FeSi2 (#64), pressurized to 2 GPa / r²SCAN / volume: 12.1 Å³ per atom [measured: FeSi2 (Cmce) at ambient pressure: volume = 12.54 Å³/atom (diffraction)]